KCaCO₃F (P6̄m2), +2% (0001) biaxial strain, out-of-plane dimension fixed
functional: HSE06@PBE
calculated smallest direct gap: 6.088 eV

NaLaSn₂O₆ (Fm3̄m)
functional: rSCAN
formation energy: -2.30 eV/atom

SnSi₂ (P3m1)
functional: r²SCAN
calculated band gap: 0.25 eV

diamond cubic Si (Fd-3m)
functional: Tersoff (force field)
remark: without LO-TO splitting
highest zone-center phonon frequency: 536 cm-1
experiment: highest zone-centre phonon = 520 cm⁻¹ (diamond cubic, single crystal, micro-Raman)

InGa₅As₆ (Pmm2), +4.5% [001]/[100] shear strain
functional: HSE06@PBE
calculated smallest direct gap: 0.646 eV

GaAlN2 (P3m1)
functional: GGA-PBEsol
hole mass (harmonic mean over directions): 0.605 m_e

Ga₃AsSb₂ (I4̄m2)
functional: r²SCAN+D3(BJ)-ATM
volume: 26.4 Å³/atom

CaMgAsCl (Pmm2)
functional: MS2
formation energy: -1.33 eV/atom

BiFeO₃ (Pm3̄m)
functional: MACE-MPA-0 (machine-learned potential)
volume: 12.3 Å³/atom
experiment: BiFeO3 (R3c): volume = 12.36 Å³/atom (296 K, diffraction)

WMoN₂ (R3), (112̄0) in-plane biaxial strain of -1.2%
functional: GGA-PBEsol
volume: 9.7 Å³/atom

La3Si2N3O4 (Immm)
functional: GGA-PBE
calculated smallest direct gap: 1.485 eV

HfS₂ (Pa3̄)
functional: revTPSS
remark: doubtful: it includes the strain energy of another functional's geometry
energy relative to the octahedral (1T) structure: 274.1 meV/atom